Calculated properties

[HSE06+D3(BJ)] ordered W0.75Mo0.25S2 in P-6m2: theoretical bandgap energy = 1.42 eV; vs lab value: W0.75Mo0.25S2 (alloy, P63/mmc): band gap 2.27 eV (1 layer, 300 K, scanning tunnelling spectroscopy)
[mBEEF] Ac2HfN2Se2 in I4/mmm: average volume per atom = 21.2 A^3/atom
[rVV10] Mo4SSe9Ti in P3m1: softest optical mode frequency at q = 0 (negative if unstable) = 14.41 cm-1
[PBEsol] BiHInRb in P3m1 (remark: doubtful: the gap is so narrow that the bands may be crossed or inverted): theoretical min. direct gap = 0.055 eV
[PET-OMat-S (machine-learned potential)] Al4GdNb2 in I4/mmm: polycrystalline shear modulus in the Voigt-Reuss-Hill approximation = 68.05 GPa, Hill Young's modulus E_H = 166.2 GPa, C11 = 195.6 GPa, C12 = 64.26 GPa, C13 = 57.86 GPa, C33 = 151.0 GPa
[EAM (force field)] Pd4W in R-3m: C44 = 32.91 GPa, Hill-averaged Poisson ratio = 0.392, polycrystalline longitudinal elastic wave velocity v_l = 4.088 km s⁻¹, S-wave velocity of the polycrystalline material = 1.725 km s⁻¹, Debye characteristic temperature from elastic data = 232.9 K
[TASK] Ni5AlSe2 in I4/mmm, +2.25% biaxial strain in the (001) plane: reflectance R at λ = 589 nm = 56.12 %, index of refraction at 589 nm = 2.611, optical constant k at λ = 589 nm = 3.281, index of refraction at 193 nm = 1.843, optical constant k at λ = 193 nm = 1.399
[optB88-vdW] plumbous oxide (PbO) in P6_3mc: average volume per atom = 22.1 A^3/atom; vs lab value: PbO (P4/nmm): volume 19.83 Å³/atom (295 K, diffraction)
[PBEsol] Ag2Cu4In2Pd in C2/m: theoretical bandgap energy = 0.00 eV
[PBEsol] Zr4TiMg5 in P4/mmm: density of electronic states g(E) within roughly 0.2 eV on either side of the Fermi level = 0.683 states/eV per atom
[HSE06] CoPd3 in Cmmm: theoretical bandgap energy = 0.00 eV
[HSE06] caesium diuranate (Cs2U2O7) in C2/m: theoretical bandgap energy = 3.54 eV
[SOGGA] ordered Cd0.125Zn0.875O in P3m1, -2% biaxial strain in the (11-20) plane (remark: doubtful: the gap is so narrow that the bands may be crossed or inverted): theoretical min. direct gap = 0.135 eV
[r2SCAN] C3Hf2Ti2 in C2/m: enthalpy of formation = -1.03 eV per atom
[MACE-MPA-0 (machine-learned potential)] tetragonal strontium titanium trioxide in I4/mcm: average volume per atom = 12.2 A^3/atom; vs lab value: volume 11.84 Å³/atom (diffraction)
[PET-OMat-S (machine-learned potential)] ZrPt2Ge3 in I4/mmm: softest optical mode frequency at q = 0 (negative if unstable) = -83.79 cm-1
[PET-OMat-S (machine-learned potential)] N2TeZr2 in Immm: average volume per atom = 19.8 A^3/atom
[PBEsol] CoFeGa in I4mm: C12 = 140.1 GPa, C13 = 168.1 GPa, C33 = 215.5 GPa, C44 = 123.1 GPa, maximum site-projected spin moment = 2.218 Bohr magnetons, magnetocrystalline anisotropy energy (positive for an easy axis) = 0.125 meV atom⁻¹
[MACE-MPA-0+D3(BJ) (machine-learned potential)] C16H10ZnN4O2 in P-1 (remark: doubtful: it relaxed to a cell whose proportions differ from the given one's by over 8%): average volume per atom = 10.3 A^3/atom
[PBEsol] Ga4BP5 in R3m: electron band mass = 0.24 m₀
[r2SCAN+rVV10] Ag2SbSnTe4 in P2/m: theoretical bandgap energy = 0.00 eV
[WC] CGaMnZr in P-6m2: net magnetization = 0.30 μB/atom
[PBEsol] Cs4PtO4 in C2/m, -1.5% biaxial strain in the (001) plane: average volume per atom = 23.1 A^3/atom
[PET-OMat-S (machine-learned potential)] Na2CN2 in C2/m, -1% biaxial strain in the (001) plane: energy relative to the unstrained structure = 0.646 meV atom⁻¹, average in-plane stress (tensile positive) = -0.789 GPa